Computed values

| crystal | space group | system | theory | remark | result | experiment |
|---|---|---|---|---|---|---|
| SrLiAs | #187 | - | r2SCAN+SOC | - | atomic volume 24.1 Å³ per atom | SrLiAs (Pnma): volume = 23.13 Å³/atom (295 K, diffraction) |
| PdNi₂Ga | #123 | ε_biax = -1.6% in the (110) plane | PET-OMat-S (machine-learned potential) | without LO-TO splitting | highest Γ-point phonon frequency 265 cm⁻¹ | - |
| WNi₃Cd₂ | #123 | - | DFT (PBEsol) | - | K0 170 GPa | - |
| c-BN | - | [110], [001] shear strain component = +4.5% | SCAN+rVV10 | - | computed direct gap Eg,dir 8.587 eV | BN (hexagonal (h-BN), P63/mmc): smallest direct gap = 6.45 eV (film, doped, 300 K, photocurrent excitation spectroscopy) |